Calculated properties

- Ca2MgNi3N3 (C2/c): a learned potential, at 300 K with vibrations, on a structure that the potential relaxed and DFT didn't mean atomic volume at room temperature from a machine-learned force field with lattice vibrations 14.05 Å3/atom
- Na4MnZr2Cl12 (Cmmm): a learned potential, at 300 K with vibrations, on a structure that the potential relaxed and DFT didn't mean atomic volume at room temperature from a machine-learned force field with lattice vibrations 26.10 Å3/atom
- Zr3Mo2Ga3B (P63/mcm): a learned potential, at 300 K with vibrations, on a structure that the potential relaxed and DFT didn't mean atomic volume at room temperature from a machine-learned force field with lattice vibrations 16.29 Å3/atom
- Yb2InPb2 (Cmmm): a learned potential, at 300 K with vibrations, on a structure that the potential relaxed and DFT didn't mean atomic volume at room temperature from a machine-learned force field with lattice vibrations 27.79 Å3/atom
- Yb2InSn2 (P4bm): a learned potential, at 300 K with vibrations, on a structure that the potential relaxed and DFT didn't mean atomic volume at room temperature from a machine-learned force field with lattice vibrations 27.51 Å3/atom
- MgHfSi (P4/nmm): a learned potential, at 300 K with vibrations, on a structure that the potential relaxed and DFT didn't mean atomic volume at room temperature from a machine-learned force field with lattice vibrations 18.13 Å3/atom
- Mo3Tl2As3 (P-6m2): a learned potential, at 300 K with vibrations, on a structure that the potential relaxed and DFT didn't mean atomic volume at room temperature from a machine-learned force field with lattice vibrations 22.80 Å3/atom
- Zr5Bi3P (P63/mcm): a learned potential, at 300 K with vibrations, on a structure that the potential relaxed and DFT didn't mean atomic volume at room temperature from a machine-learned force field with lattice vibrations 21.75 Å3/atom
- Tb2Rh3In (P-3m1): a learned potential, at 300 K with vibrations, on a structure that the potential relaxed and DFT didn't mean atomic volume at room temperature from a machine-learned force field with lattice vibrations 18.55 Å3/atom
- Ca4Pt7Ge6 (Im-3m): a learned potential, at 300 K with vibrations, on a structure that the potential relaxed and DFT didn't mean atomic volume at room temperature from a machine-learned force field with lattice vibrations 17.77 Å3/atom
- HoPd2Pb (Fm-3m): a learned potential, at 300 K with vibrations, on a structure that the potential relaxed and DFT didn't mean atomic volume at room temperature from a machine-learned force field with lattice vibrations 19.54 Å3/atom
- NaCuSe (P63/mmc): a learned potential, at 300 K with vibrations, on a structure that the potential relaxed and DFT didn't mean atomic volume at room temperature from a machine-learned force field with lattice vibrations 20.02 Å3/atom [experiment: NaCuSe (P4/nmm): volume = 19.11 Å³/atom (diffraction)]
- CaLaTc4Si4 (P4/mmm): a learned potential, at 300 K with vibrations, on a structure that the potential relaxed and DFT didn't mean atomic volume at room temperature from a machine-learned force field with lattice vibrations 17.75 Å3/atom
- LiCo2CrO4 (Cmmm): a learned potential, at 300 K with vibrations, on a structure that the potential relaxed and DFT didn't mean atomic volume at room temperature from a machine-learned force field with lattice vibrations 9.31 Å3/atom
- Zr3Nb2Pb3As (P63/mcm): a learned potential, at 300 K with vibrations, on a structure that the potential relaxed and DFT didn't mean atomic volume at room temperature from a machine-learned force field with lattice vibrations 20.65 Å3/atom
- Cs2RbAlF6 (Fm-3m): a learned potential, at 300 K with vibrations, on a structure that the potential relaxed and DFT didn't mean atomic volume at room temperature from a machine-learned force field with lattice vibrations 18.46 Å3/atom
- La2Pd3Ge5 (Ibam): a learned potential, at 300 K with vibrations, on a structure that the potential relaxed and DFT didn't mean atomic volume at room temperature from a machine-learned force field with lattice vibrations 19.28 Å3/atom
- RhAs3 (Im-3): a learned potential, at 300 K with vibrations, on a structure that the potential relaxed and DFT didn't mean atomic volume at room temperature from a machine-learned force field with lattice vibrations 18.90 Å3/atom [experiment: volume = 18.86 Å³/atom (diffraction)]
- CaCu2S2 (P-3m1): a learned potential, at 300 K with vibrations, on a structure that the potential relaxed and DFT didn't mean atomic volume at room temperature from a machine-learned force field with lattice vibrations 17.50 Å3/atom
- Y3Au3Sb4 (I-43d): a learned potential, at 300 K with vibrations, on a structure that the potential relaxed and DFT didn't mean atomic volume at room temperature from a machine-learned force field with lattice vibrations 23.71 Å3/atom [experiment: volume = 23.66 Å³/atom (diffraction)]
- Zr3Nb2Si3C (P63/mcm): a learned potential, at 300 K with vibrations, on a structure that the potential relaxed and DFT didn't mean atomic volume at room temperature from a machine-learned force field with lattice vibrations 15.91 Å3/atom
- Ni3TlAs (P-6m2): a learned potential, at 300 K with vibrations, on a structure that the potential relaxed and DFT didn't mean atomic volume at room temperature from a machine-learned force field with lattice vibrations 14.61 Å3/atom
- Mo4Ni3Al5B4 (Pmmm): a learned potential, at 300 K with vibrations, on a structure that the potential relaxed and DFT didn't mean atomic volume at room temperature from a machine-learned force field with lattice vibrations 11.58 Å3/atom
- Zr5Ir3S (P63/mcm): a learned potential, at 300 K with vibrations, on a structure that the potential relaxed and DFT didn't mean atomic volume at room temperature from a machine-learned force field with lattice vibrations 18.27 Å3/atom
- C14 MgIr2: a learned potential, at 300 K with vibrations, on a structure that the potential relaxed and DFT didn't mean atomic volume at room temperature from a machine-learned force field with lattice vibrations 16.13 Å3/atom [experiment: volume = 16.17 Å³/atom (diffraction)]
- BaPt4Sb12 (Im-3): a learned potential, at 300 K with vibrations, on a structure that the potential relaxed and DFT didn't mean atomic volume at room temperature from a machine-learned force field with lattice vibrations 25.48 Å3/atom
- Na5Pt6Ge6 (Im-3m): a learned potential, at 300 K with vibrations, on a structure that the potential relaxed and DFT didn't mean atomic volume at room temperature from a machine-learned force field with lattice vibrations 18.66 Å3/atom
- Zn3V2O8 (P21/c): a learned potential, at 300 K with vibrations, on a structure that the potential relaxed and DFT didn't mean atomic volume at room temperature from a machine-learned force field with lattice vibrations 12.70 Å3/atom
- HoNbO4 (C2/c): a learned potential, at 300 K with vibrations, on a structure that the potential relaxed and DFT didn't mean atomic volume at room temperature from a machine-learned force field with lattice vibrations 12.19 Å3/atom
- Cu2As (Fm-3m): a learned potential, at 300 K with vibrations, on a structure that the potential relaxed and DFT didn't mean atomic volume at room temperature from a machine-learned force field with lattice vibrations 15.40 Å3/atom [experiment: Cu2As (P4/nmm): volume = 14.21 Å³/atom (diffraction)]
- CaCu3Co4O12 (Im-3): a learned potential, at 300 K with vibrations, on a structure that the potential relaxed and DFT didn't mean atomic volume at room temperature from a machine-learned force field with lattice vibrations 8.93 Å3/atom
- LiLuPd2 (Fm-3m): a learned potential, at 300 K with vibrations, on a structure that the potential relaxed and DFT didn't mean atomic volume at room temperature from a machine-learned force field with lattice vibrations 17.17 Å3/atom